{"compound": "α′-Ag3In", "space_group": "Pm-3m", "system": "at 20 GPa", "method": "LDA", "average vF [10⁵ m/s]": 13.32}
{"compound": "HfZrN (hafnium zirconium nitride)", "space_group": "#65", "method": "SevenNet-l3i5 (machine-learned potential)", "minimum optical phonon frequency ω_min at the Γ point (imaginary modes negative) [1/cm]": 38.28}
{"compound": "Mo2NbGe6", "space_group": "C222", "method": "LDA", "near-Fermi-level density of states (DOS, window half-width ≈ 0.2 eV) [states/eV per atom]": 0.383}
{"compound": "Ta2MoN3 (tantalum molybdenum nitride)", "space_group": "#187", "method": "r²SCAN", "near-Fermi-level density of states (DOS, window half-width ≈ 0.2 eV) [states/eV per atom]": 0.379}
{"compound": "LaScTa2S8 (lanthanum scandium tantalum sulfide)", "space_group": "#8", "method": "PET-OMat-S (machine-learned potential)", "formation energy [eV per atom]": -1.25}
{"compound": "Ba3Hf2TiO9 (barium hafnium titanium oxide)", "space_group": "#123", "method": "r²SCAN", "ρ [g/cc]": 7.647, "mean nearest-neighbour distance [Å]": 2.200, "a-axis lattice constant [Å]": 4.121, "lattice parameter c [Å]": 12.29, "mean distance d_avg of the 6 nearest atoms from the Hf site [Å]": 2.073}
{"compound": "HfSe2 (hafnium selenide)", "space_group": "#137", "system": "2 GPa", "method": "HSE06", "calculated minimum direct energy gap [eV]": 0.893, "measured": "HfSe2 (1T, P-3m1) at ambient pressure: smallest direct gap = 2.02 eV (reflectivity)"}
{"compound": "In2Al2N3Sb", "space_group": "P3m1", "method": "LDA", "near-Fermi-level density of states (DOS, window half-width ≈ 0.2 eV) [states/eV per atom]": 0.146}
{"compound": "NbTi3O8 (niobium titanium oxide)", "space_group": "#12", "system": "(001) in-plane biaxial strain of -2.4%", "method": "PBEsol", "longest Nb–X distance (X = first-shell neighbor) [Å]": 2.001, "relative change in the (001) interplanar spacing [%]": 2.965}
{"compound": "HfC", "space_group": "P63/mmc", "method": "rVV10", "V/N [Å³ per atom]": 15.1}
{"compound": "beta-tin Si", "space_group": "#141", "system": "+2.4% strain along [110], no Poisson relaxation", "method": "r²SCAN", "near-Fermi-level density of states (DOS, window half-width ≈ 0.2 eV) [states/eV per atom]": 0.340, "average vF [10⁵ m/s]": 13.11, "energy relative to the unstrained structure [meV/atom]": 6.642, "uniaxial stress (tension positive) [GPa]": 5.334}
{"compound": "Zr3TiN4 (zirconium titanium nitride)", "space_group": "#221", "method": "PBEsol", "a-axis lattice constant [Å]": 4.487, "ρ [g/cc]": 6.939, "mean nearest-neighbour distance [Å]": 2.244}
{"compound": "CoCr2O4 spinel", "system": "(001) in-plane biaxial strain of -1.6%", "method": "MACE-MPA-0 (machine-learned potential)", "energy relative to the unstrained structure [meV/atom]": 3.901, "mean in-plane normal stress in the tension-positive convention [GPa]": -3.667}
{"compound": "Cd3ZnSe4 (cadmium zinc selenide)", "space_group": "#6", "method": "PBE+D3", "remark": "doubtful: it includes the strain energy of another functional's geometry", "total-energy difference E − E(ordered P21) [meV/atom]": 7.622}
{"compound": "CdCl2-type NiCl2", "space_group": "#166", "method": "LDA", "V/N [Å³ per atom]": 17.4, "measured": "volume = 20.31 Å³/atom (diffraction)"}
{"compound": "Bi2VSbO8", "space_group": "#82", "system": "using the Bi2VAsO8 cell parameters", "method": "PBEsol", "orientationally averaged effective hole mass (harmonic average) [m₀]": 1.120}